Calculated properties

Pb₆S₅Se (P3̄m1) (under biaxial strain of +4.5% in the (0001) plane) was studied in CHGNet 0.3.0 (machine-learned potential), where its mean atomic volume equals 28 Å³/atom.

Within r²SCAN, ZrRu3C (Pm-3m) is found to have a mean atomic volume of 14 Å³/atom.

B₄CdOs₄Pb (Cmmm) was studied in PBE, where its mean atomic volume equals 13 Å³/atom.

Na₂S₄SiSr (I4̄2m) was studied in PBEsol, where its mean atomic volume equals 23 Å³/atom.

Within PBEsol, N₈Nb₂Ti₃W₃ (P3m1) (under biaxial strain of +2% in the (0001) plane) is found to have a mean atomic volume of 10 Å³/atom.

As₃HfSeZr (P4mm) (under biaxial strain of +3% in the (110) plane) was studied in LDA, where its mean atomic volume equals 19 Å³/atom.

C₃TaTiW (I4mm) was studied in PET-OMat-S (machine-learned potential), where its mean atomic volume equals 11 Å³/atom.

Within rigid-ion Morse (force field), Cr2O3 (R-3c) (+1% biaxial strain in the (0001) plane) is found to have a mean atomic volume of 10 Å³/atom. Experiment gives unstrained Cr2O3 (R-3c) a volume of 9.65 Å³/atom (diffraction).

Within optB88-vdW, ordered Hf₀.₂Ti₀.₈Se₂ (P3̄m1) (under biaxial strain of -2.4% in the (0001) plane) is found to have a mean atomic volume of 22 Å³/atom.

MoSTaTe₃ (P3m1) was studied in rev-vdW-DF2, where its mean atomic volume equals 24 Å³/atom.

Within PBE, 33R-SiC (R3m) (+1% uniaxial strain along [1-100]) is found to have a mean atomic volume of 11 Å³/atom. In experiments on unstrained SiC (P3m1), the volume is 10.34 Å³/atom (diffraction).

Within PET-OMat-S (machine-learned potential), Hg3S2Se (P3m1) is found to have a mean atomic volume of 28 Å³/atom.

Within PET-OMat-S (machine-learned potential), Hf₂IrSi₈Ti₅ (Pm) (under biaxial strain of +2.4% in the (010) plane) is found to have a mean atomic volume of 16 Å³/atom.

Within PBEsol, Hf3GeO8 (Pm-3m) is found to have a mean atomic volume of 10 Å³/atom.

Al₃In₂N₆Y (Cm) was studied in PBEsol, where its mean atomic volume equals 13 Å³/atom.

Within PBEsol, Ag (Fm-3m) is found to have a mean atomic volume of 17 Å³/atom. In the lab, it shows a volume of 16.87 Å³/atom (diffraction).

Within rev-vdW-DF2, MoNbS₄ (Cm) is found to have a mean atomic volume of 19 Å³/atom.

Cr₂Sc (P6₃/mmc) was studied in r²SCAN, where its mean atomic volume equals 15 Å³/atom.

In₂Zn (I4/mcm) (uniaxial strain ∥ [001]: +1.6%) was studied in PBE, where its mean atomic volume equals 23 Å³/atom.

Within CHGNet 0.3.0 (machine-learned potential), NbO₅Ta (C2/m) (under an applied pressure of 3 GPa) is found to have a mean atomic volume of 14 Å³/atom.

Within PET-OMAD-S+D3(BJ) (machine-learned potential), GaIn₃SSe₃ (P3m1) is found to have a mean atomic volume of 25 Å³/atom.

Within SevenNet-0 (machine-learned potential), Cd₂Hg₂S₃Se (P3m1) is found to have a mean atomic volume of 28 Å³/atom.

SSeTi (P3m1) was studied in optB88-vdW, where its mean atomic volume equals 21 Å³/atom.

Within PBEsol, AsGa₂InN₂ (P3m1) (under biaxial strain of -3% in the (112̄0) plane) is found to have a mean atomic volume of 16 Å³/atom.